Compound	Space group	Case	Functional	Volume per atom [Å3/atom]	experiment
A15 Mo3Sn	Pm-3n	-	LAK	17.2	-
hexagonal Nb2Ni	P63/mmc	-	r²SCAN	15.5	-
trigonal discandium carbide	P-3m1	-1% biaxial strain in the (0001) plane	WC	17.3	-
monoclinic rubidium hydrosulfide	P21/m	+1.5% biaxial strain in the (010) plane	PET-MAD-S 1.6 (machine-learned potential)	26.8	-
stannite copper zinc germanium sulfide	-	-	SG4	18.1	-
orthorhombic WIrNiSi3	Pmm2	-	SG4	15.0	-
orthorhombic Sc2InN3	Immm	+3% uniaxial strain along [100]	PET-OMAD-S (machine-learned potential)	11.8	-
orthorhombic Sr3CaO4	Cmmm	-	PBEsol	16.0	-
rhombohedral Bi2Se2Te	R3m	-	r2SCAN+D3(BJ)	30.8	Bi2Se2Te (R-3m): volume 29.43 Å³/atom (diffraction)
tetragonal Nb2Fe	I4/mcm	-	PBEsol	15.2	-
cubic Ca6ZrSe8	Fm-3m	+1.2% biaxial strain in the (111) plane	r²SCAN	27.7	-
Zr3Co4Ge4	Immm	-1.6% biaxial strain in the (001) plane	PBEsol	14.2	-